Simulation summary

| formula | space group | case | observed | method | remark | ionization energy [eV] |
|---|---|---|---|---|---|---|
| orthorhombic InCl (indium monochloride) | Cmcm | (001)-oriented surface, 11.2 Å thick | - | DFT (PBEsol) | - | 4.95 |
| zinc-blende SiGe | F-43m | (110) surface, 15.9 Å film, hydrogen-capped | - | HSE06@PBE | - | 4.82 |
| BaPbS2 | R-3m | (11-20) surface, 6.5 Å film | - | DFT (PBE) | - | 3.50 |
| monoclinic ordered InTe0.5Se0.25S0.25 | Cm | isolated sheet, 1 ML | - | r2SCAN+D3(BJ) | doubtful | 5.43 |
| trigonal Si2Sn | P-3m1 | (11-20)-oriented surface, H-terminated 8.3 Å slab | - | DFT (PBE) | - | 4.73 |
| trigonal ordered GaP0.5As0.5 | P3m1 | (11-20)-oriented surface, 5.9 Å thick | - | PBE+D3(BJ) | - | 5.37 |
| AgCl (silver monochloride) | - | slab cut parallel to the (001) plane, with a thickness of about 11 Å | - | DFT (r2SCAN) | - | 5.80 |
| CdTe | - | (110) film, about 9 Å thick, with Se for the outermost Te | - | DFT (LDA) | - | 5.67 |
| orthorhombic AlAs2Ga2Sb | Imm2 | (010)-oriented surface, 10.3 Å thick | - | DFT (PBEsol) | - | 4.76 |
| tetragonal N3Sc2Y | I4/mmm | (110)-oriented surface, 6.9 Å thick | - | DFT (PBE) | - | 3.13 |
| ordered HfSe1.5S0.5 | - | isolated sheet | - | hybrid DFT (HSE06) | - | 6.24 |
| 3R-tungsten(IV) sulfide | - | isolated sheet, 1 ML | WS2 (R3m): ionisation energy = 5.74 eV (film, 1 layer) | DFT (LDA) | - | 5.67 |
| PbSnS2 | P21/m | sheet, 1 layer | - | hybrid DFT (HSE06) | doubtful | 5.08 |
| rhombohedral ordered Mg0.5Zn0.5O | R-3m | (10-10)-oriented surface, 5.3 Å thick | - | DFT (PBE) | - | 4.91 |
| alpha-cristobalite silicon(IV) oxide | P43212 | (001)-oriented surface, 5.2 Å thick | SiO2 (amorphous): ionisation energy = 9.4 eV | DFT (r2SCAN) | - | 7.92 |
| orthorhombic ordered W0.5Mo0.5S2 | Pmmn | isolated sheet, 3-layer slab | - | HSE06@PBE | - | 5.41 |